We ran PET-OMat-S+D3(BJ) (machine-learned potential) on Cs3KAg4Ti2Te8 [Amm2] and found that its average volume per atom is 33.7 Å3/atom.
When dhcp aluminum [P63/mmc] is calculated with SCAN, the average volume per atom is 16.2 Å3/atom. In experiments on Al (Fm-3m), the volume is 16.41 Å³/atom (diffraction).
We ran DFT (r2SCAN) on FeNiB2 [Pmn21] and found that its average volume per atom is 7.7 Å3/atom.
When BaSrZrPbO6 [P42/mmc] is calculated with MACE-MPA-0 (machine-learned potential), the average volume per atom is 15.6 Å3/atom.
We ran DFT-PBEsol on GeSc2SeTe3 [Imm2] and found that its average volume per atom is 26.7 Å3/atom.
We ran GFN1-xTB (tight binding) on ordered Sn0.1875Si0.125Ge0.6875 [Pm] and found that its average volume per atom is 25.5 Å3/atom.
When TiNb3C4 [Pm-3m] is calculated with DFT-PBEsol, the average volume per atom is 10.8 Å3/atom.
When ordered Cd0.2Hg0.8Te [I-4m2] is calculated with DFT-PBE, the average volume per atom is 36.8 Å3/atom.
When InCu3O2 [R-3m] is calculated with MACE-MPA-0 (machine-learned potential) (remark: doubtful: it relaxed to a cell whose proportions differ from the given one's by over 8%), the average volume per atom is 16.0 Å3/atom.
When Pt2NiCuAl4 [Amm2] is calculated with DFT (r2SCAN), the average volume per atom is 13.4 Å3/atom.
When V2Pt5NiSi8 [Pm] is calculated with DFT (r2SCAN), the average volume per atom is 14.5 Å3/atom.
We ran PBE+D3(BJ) on Ti2Cl3IBr2 [Pm] and found that its average volume per atom is 26.9 Å3/atom.
We ran DFT-PBE on Fe2ZnGe [P4/mmm] and found that its average volume per atom is 12.2 Å3/atom.
When TaSi [Fm-3m] is calculated with MACE-MPA-0 (machine-learned potential), the average volume per atom is 16.3 Å3/atom.
When Ti2Pt2GeSi [R3m] is calculated with PET-MAD-S 1.6 (machine-learned potential), the average volume per atom is 17.2 Å3/atom.
We ran DFT-PBEsol on HfTi2VO8 [Pm] and found that its average volume per atom is 17.1 Å3/atom.
We ran EAM (force field) on PdNi2 [C2/c] and found that its average volume per atom is 12.4 Å3/atom.
We ran DFT-PBE on CsCl-type cobalt aluminide and found that its average volume per atom is 11.6 Å3/atom.
We ran PET-MAD-S 1.6+D3(BJ) (machine-learned potential) on ordered Ga0.5In0.5N [R-3m] and found that its average volume per atom is 10.9 Å3/atom.
When anti-CdI2-type tantalum hemicarbide is calculated with DFT-PBE, the average volume per atom is 14.0 Å3/atom. As measured, it has a volume of 13.77 Å³/atom (293 K, diffraction).
When Ti2RuCN2 [Imm2] is calculated with DFT-PBEsol (remark: doubtful: it relaxed to a cell whose proportions differ from the given one's by over 8%), the average volume per atom is 9.7 Å3/atom.
We ran PBE+D3(BJ) on Ge2CO2 [I-4m2] and found that its average volume per atom is 12.2 Å3/atom.
When ordered Hf0.5Zr0.5 [P-6m2] is calculated with MACE-MPA-0 (machine-learned potential), the average volume per atom is 23.0 Å3/atom.
When cubic strontium stannate [Pm-3m] is calculated with DFT (r2SCAN), the average volume per atom is 13.4 Å3/atom. As measured, SrSnO3 (Pnma) has a volume of 13.13 Å³/atom (diffraction).
When chalcopyrite cadmium germanium arsenide is calculated with DFT (LDA), the average volume per atom is 24.3 Å3/atom.
When Mg2ZnHgSTe3 [Pmm2] is calculated with DFT (LDA), the average volume per atom is 28.8 Å3/atom.
We ran DFT-PBEsol on GeSiN2O [P21] and found that its average volume per atom is 12.9 Å3/atom.
We ran PET-OMAD-S+D3(BJ) (machine-learned potential) on Sn3Se5S [R3] and found that its average volume per atom is 23.0 Å3/atom.
We ran DFT-PBEsol on Ti3Co3SiGe2 [P-6] and found that its average volume per atom is 13.1 Å3/atom.
When WHfMo2S5Se3 [Pm] is calculated with optB88-vdW, the average volume per atom is 20.2 Å3/atom.
When MgZnO2 [Pm] is calculated with MACE-MPA-0 (machine-learned potential), the average volume per atom is 12.3 Å3/atom.
When Zn6Te5Se [P-4m2] is calculated with PET-OMAD-S (machine-learned potential), the average volume per atom is 27.0 Å3/atom.